{"formula": "KLi2As", "sg": "R-3m", "xc": "DFT-PBEsol", "lowest optical phonon at the zone centre (negative if imaginary) [cm⁻¹]": 64.44}
{"formula": "LaSc2Ga2", "sg": "I4/mmm", "case": "(100) surface, 4.4 Å film", "xc": "rMS-RPBEl", "remark": "doubtful: it includes the strain energy of another functional's geometry", "surface energy [J/m²]": 1.1}
{"formula": "Ti4Ga5Sn", "sg": "P4/m", "case": "(110) surface, 4.5 Å film", "xc": "DFT-PBEsol", "density of states within about 0.2 eV of the Fermi level [states/eV per atom]": 1.380}
{"formula": "Heusler NbCo2Al", "sg": "Fm-3m", "case": "Pb_{Co} center, 1/16 substitution", "xc": "vdW-DF2", "remark": "doubtful: it includes the strain energy of another functional's geometry", "substitution energy [eV]": 4.8}
{"formula": "NaGaGeO4", "sg": "I-4", "case": "Cd substituting for Ga, 1 in 5", "xc": "DD-RSH-CAM", "remark": "doubtful: the run may have ended in a false, metastable or unconverged electronic or spin state", "theoretical widest gap near the Fermi level [eV]": 4.440, "theoretical gap between filled and empty levels [eV]": 0.000, "largest spin moment on one atom [μB]": 0.258}
{"formula": "TlCdSbCl6", "sg": "P312", "case": "neutral V_{Cl} center, 27-atom host supercell", "xc": "DSH", "remark": "doubtful", "theoretical widest gap near the Fermi level [eV]": 2.951}
{"formula": "Hf3Ru2Ga", "sg": "P4/mmm", "xc": "HISS", "theoretical band gap [eV]": 0.0}
{"formula": "L12 PdCu3", "sg": "Pm-3m", "case": "Hf substituting for Pd, 1 in 8", "xc": "DFT-HSE06", "density of states within about 0.4 eV of the Fermi level [states/eV per atom]": 0.260}
{"formula": "NaHgF3", "sg": "R3c", "case": "neutral V_{Na} center, 40-atom host supercell", "xc": "DFT-HSE06", "remark": "doubtful: a missing or small moment may come from starting with too little spin, or none", "theoretical widest gap near the Fermi level [eV]": 3.069}
{"formula": "Zr8Se3S", "sg": "Imm2", "xc": "DFT-r2SCAN", "volume [Å³ per atom]": 22}
{"formula": "TiCoIr", "sg": "Imma", "xc": "MACE-MPA-0 (machine-learned potential)", "formation energy [eV per atom]": -0.5}
{"formula": "AgSnBi", "sg": "F-43m", "xc": "LAK", "density of states within about 0.4 eV of the Fermi level [states/eV per atom]": 0.335}
{"formula": "CSn2Pb", "sg": "Pmn21", "xc": "PET-OMat-S (machine-learned potential)", "highest zone-centre vibration of the computed cell [cm⁻¹]": 504.3}
{"formula": "TiMo3", "sg": "Immm", "case": "(010) surface, 4.4 Å thin film", "xc": "BEEF-vdW", "remark": "doubtful: it includes the strain energy of another functional's geometry", "surface energy [J/m²]": 2.7}
{"formula": "ilmenite-type LiNbO3", "sg": "R-3", "experiment": "a = 5.212, c = 14.356 Å (diffraction)", "xc": "DFT-HSE06", "lattice constant a [Å]": 5.198, "lattice constant c [Å]": 14.29}
{"formula": "Mg2LaPt", "sg": "Cmcm", "xc": "SOGGA", "volume [Å³ per atom]": 23}
{"formula": "MgC2", "case": "(110) film, about 14 Å thick, with Si for the outermost C", "xc": "HSEsol", "theoretical band gap [eV]": 2.4}
{"formula": "Ba2AgIn7", "sg": "P-4m2", "xc": "SOGGA", "density of states within about 0.4 eV of the Fermi level [states/eV per atom]": 0.390}
{"formula": "NaBi2NbO6", "sg": "P21/c", "case": "(010) surface, 9.1 Å thin film", "xc": "GAM", "ionization potential [eV]": 5.5}
{"formula": "SrTa2O6", "sg": "C2/m", "case": "(010) surface, 5.8 Å film", "xc": "DFT-PBEsol", "ionization potential [eV]": 6.8}
{"formula": "Pr2O2Te", "sg": "I4/mmm", "xc": "DFT-r2SCAN", "net magnetic moment [μB per atom]": 0.8}
{"formula": "RuPdGa2", "sg": "Fm-3m", "xc": "DFT-PBEsol", "lowest optical phonon at the zone centre (negative if imaginary) [cm⁻¹]": 161.9}
{"formula": "Zr2Pd2InSb", "sg": "I-42d", "case": "Co_{Pd} center, 1/8 substitution", "xc": "DFT-HSE06", "remark": "doubtful: the k-mesh, or the interpolation on it, may be too coarse", "theoretical widest gap near the Fermi level [eV]": 0.667}
{"formula": "MgCu5", "sg": "C2/m", "case": "(100) surface, 15.5 Å thin film", "xc": "r2SCAN+D3(BJ)-ATM", "work function [eV]": 4.4}
{"formula": "Nb3V3Mo6Si4", "sg": "P1", "xc": "DFT-r2SCAN", "density of states within about 0.4 eV of the Fermi level [states/eV per atom]": 0.451, "energy of mixing from V3Mo3Si2 and Nb3Mo3Si2 in the R32 structure [meV/atom]": 24.63}
{"formula": "CsKSe", "sg": "P4/nmm", "xc": "DFT-r2SCAN", "shear modulus (Hill average) [GPa]": 6.72, "Young's modulus (Hill average) [GPa]": 17.65, "elastic constant C11 [GPa]": 26.82, "elastic constant C12 [GPa]": 5.98, "elastic constant C13 [GPa]": 12.92, "elastic constant C33 [GPa]": 26.18}
{"formula": "SrPdZnGa2", "sg": "I-4m2", "xc": "DFT-r2SCAN", "volume [Å³ per atom]": 20}
{"formula": "Ti3Co2Au3", "sg": "P-62m", "case": "(10-10) surface, 17.6 Å thin film", "xc": "DFT-PBEsol", "density of states within about 0.2 eV of the Fermi level [states/eV per atom]": 0.888}
{"formula": "Ca6ZnAl", "sg": "I4/mmm", "case": "(100) surface, 5.3 Å thin film", "xc": "DFT-PBEsol", "remark": "doubtful", "density of states within about 0.2 eV of the Fermi level [states/eV per atom]": 0.924}
{"formula": "Au5Cu7", "sg": "C2/m", "case": "neutral O_{i} center, 36-site supercell, μ_Au at the Au-rich limit", "xc": "DFT-r2SCAN", "formation energy [eV]": -0.3}
{"formula": "ZrTaC2", "sg": "Pmmn", "xc": "DFT-r2SCAN", "lattice constant a [Å]": 3.228, "lattice constant b [Å]": 4.592, "lattice constant c [Å]": 6.486, "density [g/cm³]": 10.23, "mean distance to the nearest neighbour [Å]": 2.253, "shortest distance between two atoms [Å]": 2.237}
{"formula": "ZrPd3Hg4", "sg": "I4/mmm", "xc": "MACE-MPA-0 (machine-learned potential)", "volume [Å³ per atom]": 19}